How well do first-principles methods describe RbAgF3 (I4/mcm)?

Volume: lab: 16.94 Å³/atom (diffraction) | calculated: SevenNet-0 (machine-learned potential) 17.4 Å³/atom; GGA-PBE 17.41 Å³/atom; r²SCAN 16.54 Å³/atom; GGA-PBEsol 16.29 Å³/atom
Lattice constant a: lab: 6.335 Å (powder, X-ray diffraction); 6.339 Å (tetragonal distorted perovskite, 300 K, powder XRD) | calculated: r²SCAN 6.171 Å; GGA-PBEsol 6.147 Å; GGA-PBE 6.291 Å
Lattice constant c: lab: 8.437 Å (tetragonal distorted perovskite, 300 K, powder XRD); 8.44 Å (tetragonal distorted perovskite) | calculated: r²SCAN 8.67 Å; GGA-PBE 8.8 Å; GGA-PBEsol 8.657 Å